Computed values

hexagonal B1 La1 Pt1 Rh3 in P6/mmm by r²SCAN => volume 15.9 Å³/atom
orthorhombic Ba2 Ca1 O3 in Fddd by r²SCAN => volume 18.7 Å³/atom
hexagonal H3 N1 O6 Sr2 in P-62m by r²SCAN+rVV10 => volume 11.0 Å³/atom [experiment: volume 11.20 Å³/atom (293 K, diffraction)]
PbS in Cmcm by r²SCAN+rVV10 => volume 25.9 Å³/atom [experiment: PbS (Fm-3m): volume 26.06 Å³/atom (250 K, diffraction)]
PrCoB in P4/nmm by r²SCAN+rVV10 => volume 17.2 Å³/atom
calcite-type VBO3 in R-3c by r²SCAN => volume 8.9 Å³/atom [experiment: volume 8.64 Å³/atom (diffraction)]
trigonal Cd3 S1 Te2 in P3m1 by r²SCAN+rVV10 => volume 31.2 Å³/atom
Pu3Al in Pm-3m by r²SCAN => volume 25.1 Å³/atom
CaAsP2 in P-1 by r²SCAN => volume 21.3 Å³/atom
orthorhombic Cs1 Cu5 S3 in Pmma by r²SCAN => volume 18.7 Å³/atom [experiment: volume 18.95 Å³/atom (diffraction)]
triclinic Ge1 Mn5 in P-1 by r²SCAN => volume 14.3 Å³/atom
La3Mg4Rh4 in Immm by r²SCAN => volume 21.6 Å³/atom
tetragonal Sb1 Ta1 Zr1 in I4/mmm by r²SCAN => volume 21.1 Å³/atom
hexagonal Ga1 Ni3 Ta2 in P63/mmc by r²SCAN => volume 13.2 Å³/atom
orthorhombic Cu1 Er2 K1 Se4 in Cmcm by r²SCAN => volume 25.0 Å³/atom [experiment: volume 24.69 Å³/atom (diffraction)]
orthorhombic Cr1 N3 Zn2 in Cmc21 by r²SCAN => volume 11.3 Å³/atom
zircon-type LuVO4 by HSEsol => volume 12.5 Å³/atom [experiment: volume 12.80 Å³/atom (298 K, diffraction)]
LaPt6Ga4 in P-6m2 by r²SCAN => volume 16.8 Å³/atom
tetragonal Ag1 Cu1 Se4 Sn1 Zn1 in I-4 by r²SCAN => volume 24.6 Å³/atom
Na3AuO2 in P42/mnm by r²SCAN => volume 17.7 Å³/atom [experiment: volume 17.97 Å³/atom (diffraction)]
orthorhombic Al2 O5 V1 in Cmcm by r²SCAN+U+rVV10 => volume 10.0 Å³/atom
monoclinic Ca1 Sc2 Te4 in P2/m by r²SCAN+rVV10 => volume 31.1 Å³/atom
BaAgP in P63/mmc by r²SCAN => volume 26.2 Å³/atom [experiment: volume 25.76 Å³/atom (diffraction)]
NaGd4S5 in Immm by r²SCAN => volume 22.0 Å³/atom